Calculated properties

HSE06@PBE run on alpha-beryllium bromide, under uniaxial strain of +3% in the [001] direction finished: theoretical band gap = 6.44 eV
LDA run on FeCo2Ni (C2/m), under uniaxial strain of +3% in the [010] direction finished: theoretical band gap = 0.00 eV
HSE03 run on BiSbSeTe2, sheet, on the lattice of InSbSeTe2 (remark: doubtful) finished: electron affinity = 4.25 eV
PBE run on ordered CdS0.25Se0.25Te0.5 (Pm), P = 2 GPa finished: volume = 30.4 Å³/atom
PBEsol run on Li2GeWS6 (R3) finished: formation energy = -0.62 eV/atom
WC run on ordered Zr0.5Ti1.5NbN3 (P4/mmm), under uniaxial strain of +4.5% in the [100] direction finished: density of states within about 0.4 eV of the Fermi level = 0.467 states/eV per atom
PBE run on CoNi4Si10 (Immm), biaxial ε_∥ = -3%, (100) plane finished: density of states within about 0.4 eV of the Fermi level = 0.223 states/eV per atom, energy relative to the unstrained cell = 19.66 meV/atom, mean in-plane stress, positive in tension = -8.466 GPa
PET-OMat-S (machine-learned potential) run on vanadium dioxide (Pnma) (remark: doubtful: it relaxed to a cell whose proportions differ from the given one's by over 8%) finished: volume = 16.6 Å³/atom; vs expt.: VO2 (P21/c): volume 9.79 Å³/atom (diffraction)
LDA run on Sn3Si3C4Ge2 (P3m1) finished: density of states within about 0.4 eV of the Fermi level = 0.138 states/eV per atom
PET-OMat-S+D3(BJ) (machine-learned potential) run on Ga4Te2SeS (P3m1) (remark: without LO-TO splitting) finished: highest zone-center phonon frequency = 297 cm-1
PBEsol run on ordered GaP0.75As0.25 (Amm2), uniaxial [100] strain of +2.25%, laterally clamped (remark: doubtful) finished: mean electronic relative permittivity = 11.56, long-wavelength refractive index (mean over directions) = 3.400
HSE06@PBE run on SnWO5 (Pmn2_1) finished: theoretical band gap = 2.66 eV